First-principles data

Formula & Space group & experimental value & Theory & Remark & Result \\
\hline
ferroelectric NaNO2 & - & - & vdW-DF2 & - & isotropic shear modulus 12.6 GPa; orientation-averaged Young's modulus 33.2 GPa; polycrystalline Poisson's ratio ν 0.313; elastic stiffness constant C11 36.5 GPa; elastic stiffness constant C12 22.7 GPa; elastic stiffness constant C13 12.7 GPa \\
fcc Cu & - & shear modulus = 44 GPa (fcc), Young's modulus = 130 GPa (fcc), Poisson's ratio = 0.36 (commercially pure), C11 = 168.4 GPa (single crystal, 300 K), C12 = 121.4 GPa (cubic, single crystal, 298 K) & BLYP & - & isotropic shear modulus 36.8 GPa; orientation-averaged Young's modulus 99.9 GPa; polycrystalline Poisson's ratio ν 0.356; elastic stiffness constant C11 144 GPa; elastic stiffness constant C12 102 GPa; elastic stiffness constant C13 102 GPa \\
L12 ScAl3 & - & shear modulus = 68.4 GPa (polycrystal, ultrasonic pulse echo), Young's modulus = 166 GPa (L1_2, 298 K), Poisson's ratio = 0.201 & AM05 & - & isotropic shear modulus 77.3 GPa; orientation-averaged Young's modulus 182 GPa; polycrystalline Poisson's ratio ν 0.176; elastic stiffness constant C11 192 GPa; elastic stiffness constant C12 44.2 GPa; elastic stiffness constant C13 44.2 GPa \\
hauerite (MnS2) & Pa-3 & - & revPBE & - & isotropic shear modulus 32.9 GPa; orientation-averaged Young's modulus 80.8 GPa; polycrystalline Poisson's ratio ν 0.227; elastic stiffness constant C11 93.0 GPa; elastic stiffness constant C12 27.5 GPa; elastic stiffness constant C13 27.5 GPa \\
cubic Fe3Si & Fm-3m, cubic & shear modulus = 88 GPa (experimental value quoted from Rausch and Kayser), Young's modulus = 228 GPa (experimental value quoted from Rausch and Kayser) & HSE06 hybrid DFT & - & isotropic shear modulus 78.5 GPa; orientation-averaged Young's modulus 195 GPa; polycrystalline Poisson's ratio ν 0.244 \\
AlB2-type ZrB2 & P6/mmm, hexagonal & shear modulus = 220 GPa (ceramic), Young's modulus = 490 GPa, Poisson's ratio = 0.11 (polycrystal), C11 = 567.8 GPa (single crystal, 300 K), C12 = 56.9 GPa (single crystal, 300 K), C13 = 121 GPa (hexagonal) & optB86b-vdW & - & isotropic shear modulus 232 GPa; orientation-averaged Young's modulus 527 GPa; polycrystalline Poisson's ratio ν 0.138; elastic stiffness constant C11 563 GPa; elastic stiffness constant C12 58.6 GPa; elastic stiffness constant C13 127 GPa \\
gamma-CuI & F-43m & C11 = 45.1 GPa (sphalerite), C12 = 30.7 GPa (sphalerite) & SCAN & - & isotropic shear modulus 16.6 GPa; orientation-averaged Young's modulus 44.2 GPa; polycrystalline Poisson's ratio ν 0.330; elastic stiffness constant C11 56.1 GPa; elastic stiffness constant C12 36.9 GPa; elastic stiffness constant C13 36.9 GPa \\
kagome-staircase Ni3V2O8 & - & - & r2SCAN+D3 & - & isotropic shear modulus 72.5 GPa; orientation-averaged Young's modulus 188 GPa; polycrystalline Poisson's ratio ν 0.294; elastic stiffness constant C11 242 GPa; elastic stiffness constant C12 104 GPa; elastic stiffness constant C13 101 GPa \\
cubic PbF2 & Fm-3m, cubic & shear modulus = 22.97 GPa (fluorite, single crystal, 300 K, Hill average of single-crystal constants, ultrasonic pulse), Young's modulus = 60.6 GPa (β), Poisson's ratio = 0.33 (β), C11 = 88.8 GPa (cubic, single crystal, 300 K), C12 = 47.2 GPa (cubic, single crystal, 300 K) & PBE0 & - & isotropic shear modulus 25.1 GPa; orientation-averaged Young's modulus 67.4 GPa; polycrystalline Poisson's ratio ν 0.344; elastic stiffness constant C11 110 GPa; elastic stiffness constant C12 52.9 GPa; elastic stiffness constant C13 52.9 GPa \\
orthorhombic PbAlO(BO3) & Pnma, orthorhombic & - & MS2 & - & isotropic shear modulus 51.5 GPa; orientation-averaged Young's modulus 129 GPa; polycrystalline Poisson's ratio ν 0.248; elastic stiffness constant C11 85.2 GPa; elastic stiffness constant C12 37.1 GPa; elastic stiffness constant C13 84.5 GPa \\
hcp Hf & P63/mmc & shear modulus = 54.7 GPa (298 K, ultrasonic interferometry), Young's modulus = 138 GPa (hcp), Poisson's ratio = 0.26 (hcp), C11 = 181.1 GPa (single crystal, 300 K), C12 = 77 GPa (experimental value quoted from Landolt-Börnstein), C13 = 66.1 GPa (α, hcp, single crystal, 298 K, adiabatic) & BLYP & - & isotropic shear modulus 48.9 GPa; orientation-averaged Young's modulus 127 GPa; polycrystalline Poisson's ratio ν 0.294; elastic stiffness constant C11 167 GPa; elastic stiffness constant C12 66.7 GPa; elastic stiffness constant C13 69.2 GPa \\
YAB (YAl3(BO3)4) & R32, rhombohedral & C11 = 404.7 GPa (295 K, ultrasonic pulse-echo), C12 = 211.4 GPa (295 K, ultrasonic pulse-echo), C13 = 97.5 GPa (295 K, ultrasonic pulse-echo) & r2SCAN+rVV10 & - & isotropic shear modulus 91.7 GPa; orientation-averaged Young's modulus 240 GPa; polycrystalline Poisson's ratio ν 0.308; elastic stiffness constant C11 422 GPa; elastic stiffness constant C12 216 GPa; elastic stiffness constant C13 102 GPa \\
hcp Gd & P63/mmc & shear modulus = 22.2 GPa (300 K), Young's modulus = 56.19 GPa, Poisson's ratio = 0.254 (hcp), C11 = 67.8 GPa (single crystal), C12 = 25 GPa (α, hcp, single crystal, 298 K, adiabatic), C13 = 20.7 GPa (single crystal) & rVV10 & - & isotropic shear modulus 23.1 GPa; orientation-averaged Young's modulus 57.5 GPa; polycrystalline Poisson's ratio ν 0.246; elastic stiffness constant C11 71.7 GPa; elastic stiffness constant C12 25.4 GPa; elastic stiffness constant C13 17.3 GPa \\
zincblende GaSb & F-43m, cubic & shear modulus = 35.4 GPa (zincblende, isotropic polycrystal average), Young's modulus = 85 GPa (polycrystal, 298 K), Poisson's ratio = 0.248 (isotropic average of measured elastic constants), C11 = 88.34 GPa (single crystal, 300 K), C12 = 40.4 GPa (single crystal, 298 K, adiabatic) & vdW-DF-cx & - & isotropic shear modulus 30.0 GPa; orientation-averaged Young's modulus 74.9 GPa; polycrystalline Poisson's ratio ν 0.250; elastic stiffness constant C11 77.7 GPa; elastic stiffness constant C12 36.1 GPa; elastic stiffness constant C13 36.1 GPa \\
monazite-(Nd) (NdPO4) & - & shear modulus = 63 GPa (polycrystal), Young's modulus = 164 GPa (polycrystal) & optB88-vdW & - & isotropic shear modulus 60.3 GPa; orientation-averaged Young's modulus 155 GPa; polycrystalline Poisson's ratio ν 0.289; elastic stiffness constant C11 260 GPa; elastic stiffness constant C12 69.1 GPa; elastic stiffness constant C13 72.2 GPa \\
skutterudite CoAs3 & - & - & vdW-DF-cx & - & isotropic shear modulus 90.3 GPa; orientation-averaged Young's modulus 219 GPa; polycrystalline Poisson's ratio ν 0.211; elastic stiffness constant C11 266 GPa; elastic stiffness constant C12 56.1 GPa; elastic stiffness constant C13 56.1 GPa \\
YbAgGe & P-62m & C11 = 61.8 GPa (ZrNiAl type, single crystal, 4.2 K, ultrasonic phase comparison) & DFT-LDA & - & isotropic shear modulus 40.5 GPa; orientation-averaged Young's modulus 106 GPa; polycrystalline Poisson's ratio ν 0.305; elastic stiffness constant C11 134 GPa; elastic stiffness constant C12 57.9 GPa; elastic stiffness constant C13 77.2 GPa \\
Ni3Sn4 & C2/m & shear modulus = 50 GPa (293 K, from Young's modulus and Poisson's ratio measured in compression), Young's modulus = 133.3 GPa (293 K, static compression test), Poisson's ratio = 0.33 (monoclinic) & OFR2 & - & isotropic shear modulus 54.8 GPa; orientation-averaged Young's modulus 142 GPa; polycrystalline Poisson's ratio ν 0.297; elastic stiffness constant C11 204 GPa; elastic stiffness constant C12 76.3 GPa; elastic stiffness constant C13 73.7 GPa \\
Tl3AsSe3 & R3m & C11 = 33.9 GPa (acoustic velocity) & r2SCAN meta-GGA & - & isotropic shear modulus 5.24 GPa; orientation-averaged Young's modulus 14.4 GPa; polycrystalline Poisson's ratio ν 0.371; elastic stiffness constant C11 24.6 GPa; elastic stiffness constant C12 14.6 GPa; elastic stiffness constant C13 15.7 GPa \\
cubic NbRh3 & Pm-3m, cubic & - & BLYP & - & isotropic shear modulus 123 GPa; orientation-averaged Young's modulus 312 GPa; polycrystalline Poisson's ratio ν 0.263; elastic stiffness constant C11 346 GPa; elastic stiffness constant C12 156 GPa; elastic stiffness constant C13 156 GPa \\
spinel Ge3N4 & - & shear modulus = 188 GPa (laser ultrasonics) & B3LYP & - & isotropic shear modulus 174 GPa; orientation-averaged Young's modulus 418 GPa; polycrystalline Poisson's ratio ν 0.198; elastic stiffness constant C11 378 GPa; elastic stiffness constant C12 157 GPa; elastic stiffness constant C13 157 GPa \\
garnet-type Co3Al2Si3O12 & - & - & PBE+D3 & D3 may have made this false & isotropic shear modulus 86.4 GPa; orientation-averaged Young's modulus 222 GPa; polycrystalline Poisson's ratio ν 0.287; elastic stiffness constant C11 293 GPa; elastic stiffness constant C12 114 GPa; elastic stiffness constant C13 114 GPa \\
rocksalt RbBr & - & shear modulus = 6.5 GPa (polycrystal, 298 K), Young's modulus = 16.71 GPa (NaCl structure, polycrystal, 298 K, Voigt-Reuss-Hill average of single-crystal constants, from single-crystal elastic constants), Poisson's ratio = 0.301 (rock salt, single crystal, 300 K, Hill average of measured single-crystal constants, ultrasonic pulse), C11 = 31.85 GPa (rock salt, single crystal), C12 = 4.8 GPa (single crystal) & MS2 & - & isotropic shear modulus 7.03 GPa; orientation-averaged Young's modulus 18.0 GPa; polycrystalline Poisson's ratio ν 0.283; elastic stiffness constant C11 33.2 GPa; elastic stiffness constant C12 4.2 GPa; elastic stiffness constant C13 4.2 GPa \\
rocksalt AgCl & Fm-3m, cubic & shear modulus = 8.1 GPa (rocksalt), Young's modulus = 19.98 GPa (face centered cubic), Poisson's ratio = 0.41 (cerargyrite), C11 = 60.1 GPa (single crystal, 293 K, ultrasonic), C12 = 35.8 GPa (295 K) & r2SCAN+rVV10 & - & isotropic shear modulus 8.50 GPa; orientation-averaged Young's modulus 24.3 GPa; polycrystalline Poisson's ratio ν 0.427; elastic stiffness constant C11 81.2 GPa; elastic stiffness constant C12 42.8 GPa; elastic stiffness constant C13 42.8 GPa \\